[GGA-PBE] cubic MnGa4 (space group Im-3m), +3.6% biaxial strain in the (001) plane: atomic volume = 18.6 Å³/atom
[GGA-PBEsol] hexagonal Sc2CoSiAs4 (space group P-6m2): crystallographic density Dx = 4.370 g/cm^3, mean NN distance = 2.470 Å, a-axis length = 4.123 Å, cell parameter along the c axis = 12.30 Å, mean radius of the first coordination shell around the arsenic site = 2.495 Å
[GGA-PBE] cubic AlN (space group F-43m): aggregate compressional wave velocity VP = 10.48 km s⁻¹, polycrystalline transverse sound velocity = 6.172 km s⁻¹, Debye temperature from elastic constants = 925.7 K [lab value: AlN (P63mc): longitudinal speed of sound = 10570 m/s; AlN (hexagonal, P63mc): Debye temperature = 950 K (from elastic constants, from polycrystalline elastic constants); AlN (wurtzite, P63mc): transverse speed of sound = 6333 m/s, or 6.333 km/s]
[GGA-PBEsol] tetragonal AsNbO4 (space group P-4m2), on the lattice of SbNbO4: mean NN distance = 2.032 Å, average distance from the As site to its 8 nearest neighbors = 2.279 Å
[HSE06@PBE] monoclinic KNaH2S2 (space group Pm), -1.5% biaxial strain in the (001) plane, other dimensions held: calculated band gap Eg = 3.94 eV
[PET-OMAD-S (machine-learned potential)] theta-Al2O3 (space group C2/m), +3% shear strain between [010] and [100]: energy difference ΔE with respect to the unstrained lattice = 3.201 meV per atom, tangential stress = 3.688 GPa
[PBE+D3(BJ)] 1T-SnSe2 (space group P-3m1), +2.25% uniaxial strain along [11-20], other dimensions held: lowest zone-centre optic mode frequency (negative when imaginary) = 121.0 1/cm
[PBE+D3(BJ)] Zr2WMoS8 (space group P3m1), at 2 GPa: volume strain εV = -3.871 %
[LDA] tetragonal LuTaO4 (space group I-4m2): lowest zone-centre optic mode frequency (negative when imaginary) = 68.75 1/cm, mean high-frequency relative permittivity = 4.495, static refractive index n(0) averaged over directions = 2.120, double refraction (ne − no) = -0.102 [lab value: LuTaO4 (M'-type fergusonite, P2/a, P2/c): electronic permittivity = 4.18 (ceramic, 300 K, infrared reflectivity fit)]
[PBE+D3(BJ)] tetragonal GaVS2Se2 (space group P-4m2), -3% biaxial strain in the (001) plane: atomic volume = 22.7 Å³/atom
[GGA-PBE] NbCo2Al (space group P4/mmm): electronic DOS in a window of about ±0.2 eV centered on the Fermi energy = 0.734 states/eV per atom, average electron speed at the Fermi level = 3.843 10⁵ m/s
[mBJ] LaLuSc2O6 (space group Pm), on the lattice of LaLuY2O6: calculated band gap Eg = 4.07 eV